Calculated properties

NiV2S4 (C2/m, no. 12), at the lattice parameters of NiAl2S4 by DFT-PBEsol → aggregate shear-wave velocity VS 3.053 km/s, Debye temperature ΘD from the average sound velocity 399.9 K
Li3TaNb2Co3Al3 (P1, no. 1) by SevenNet-0 (machine-learned potential) → aggregate shear-wave velocity VS 2.099 km/s, Debye temperature ΘD from the average sound velocity 296.3 K
BeCu2ZrS4 (Ama2, no. 40) by PET-MAD-S 1.6 (machine-learned potential) → aggregate shear-wave velocity VS 2.856 km/s, Debye temperature ΘD from the average sound velocity 365.1 K
YSc2InN4 (P2/m, no. 10) by DFT-PBEsol → aggregate shear-wave velocity VS 4.611 km/s, Debye temperature ΘD from the average sound velocity 658.4 K
ZrRhPdAg (Pmmm, no. 47), at the lattice parameters of ZrRhPdCu by DFT-r2SCAN → aggregate shear-wave velocity VS 3.065 km/s, Debye temperature ΘD from the average sound velocity 413.3 K
Rh7Ni2 (P-31m, no. 162) by DFT-PBEsol → aggregate shear-wave velocity VS 3.474 km/s, Debye temperature ΘD from the average sound velocity 491.0 K
CuHSe (Ama2, no. 40) by DFT-PBEsol → aggregate shear-wave velocity VS 1.402 km/s, Debye temperature ΘD from the average sound velocity 193.2 K
Cs2AuSb (Cmcm, no. 63) by DFT-r2SCAN → aggregate shear-wave velocity VS 0.911 km/s, Debye temperature ΘD from the average sound velocity 87.23 K
Li2Ga2SiS6 (Cc, no. 9) by DFT-PBEsol → aggregate shear-wave velocity VS 2.697 km/s, Debye temperature ΘD from the average sound velocity 327.2 K
SiSn (Pnnm, no. 58) by DFT-r2SCAN → aggregate shear-wave velocity VS 3.071 km/s, Debye temperature ΘD from the average sound velocity 337.4 K
CsBH2F2 (P-4m2, no. 115), Pmm2 atomic arrangement with 67% mixed pairs by SevenNet-l3i5 (machine-learned potential) → aggregate shear-wave velocity VS 1.268 km/s, Debye temperature ΘD from the average sound velocity 156.4 K
Ru2FeAl (Fm-3m, no. 225) by DFT-r2SCAN (remark: not the ground state) → aggregate shear-wave velocity VS 3.813 km/s, Debye temperature ΘD from the average sound velocity 535.7 K
Cu2HgGeTe4 (Ama2, no. 40) by PET-MAD-S 1.6 (machine-learned potential) → aggregate shear-wave velocity VS 1.543 km/s, Debye temperature ΘD from the average sound velocity 168.0 K
AgSbTe2 (silver antimony ditelluride) (Amm2, no. 38) by DFT-PBEsol → aggregate shear-wave velocity VS 1.621 km/s, Debye temperature ΘD from the average sound velocity 181.9 K; vs experiment: AgSbTe2 (alloy, Fm-3m): transverse speed of sound 1.629 km/s (97% dense, ultrasonic pulse-echo)
SrAu2ZnSn (F222, no. 22), F222 ordering by PET-OMat-S (machine-learned potential) → aggregate shear-wave velocity VS 1.131 km/s, Debye temperature ΘD from the average sound velocity 132.3 K
ZrIrAs (P-43m, no. 215) by PET-OMat-S (machine-learned potential) → aggregate shear-wave velocity VS 2.272 km/s, Debye temperature ΘD from the average sound velocity 277.8 K
Sn2SiSe3S (Cc) by MACE-MPA-0 (machine-learned potential) → aggregate shear-wave velocity VS 1.234 km/s, Debye temperature ΘD from the average sound velocity 131.0 K
Y2MnZn4Ga3 (P-4m2) by DFT-r2SCAN → aggregate shear-wave velocity VS 2.772 km/s, Debye temperature ΘD from the average sound velocity 349.6 K
Li4LuSc3Te8 (C2/m) by DFT-PBEsol → aggregate shear-wave velocity VS 2.323 km/s, Debye temperature ΘD from the average sound velocity 262.1 K
UCoSb2 (P4/nmm, no. 129) by DFT-PBEsol (remark: not the ground state) → aggregate shear-wave velocity VS 1.942 km/s, Debye temperature ΘD from the average sound velocity 237.8 K
BAl4As4Sb (I-4m2, no. 119) by DFT-r2SCAN → aggregate shear-wave velocity VS 3.371 km/s, Debye temperature ΘD from the average sound velocity 396.6 K
CsAuHgTe2 (Cmme, no. 67) by DFT-r2SCAN → aggregate shear-wave velocity VS 0.869 km/s, Debye temperature ΘD from the average sound velocity 86.53 K
Mn4GeTe5 (R-3m, no. 166) by DFT-r2SCAN (remark: not the ground state) → aggregate shear-wave velocity VS 2.303 km/s, Debye temperature ΘD from the average sound velocity 258.7 K
GaAl4PAs4 (Imm2, no. 44) by DFT-PBEsol → aggregate shear-wave velocity VS 3.308 km/s, Debye temperature ΘD from the average sound velocity 388.8 K, harmonic average of the effective mass of holes over crystal directions 0.236 m0